| Compound | Symmetry | Case | lab value | Method | Result |
|---|---|---|---|---|---|
| TaNbN2 | Pmm2 | - | - | PBE | density of states within about 0.4 eV of the Fermi energy 0.090 states/eV per atom |
| monoclinic KLuS<sub>2</sub> | C2/m, #12 | S-site P (P<sub>S</sub>), -1.5% biaxial strain in the (10-10) plane, 1/18 doping | KLuS2 (R-3m): optical gap 4.03 eV (at room temperature, by photoluminescence excitation, on Eu-doped single-crystalline platelets) | PBEsol | calculated largest energy gap near the Fermi level 1.571 eV; calculated HOMO-LUMO energy gap ΔE<sub>HL</sub> 0.000 eV |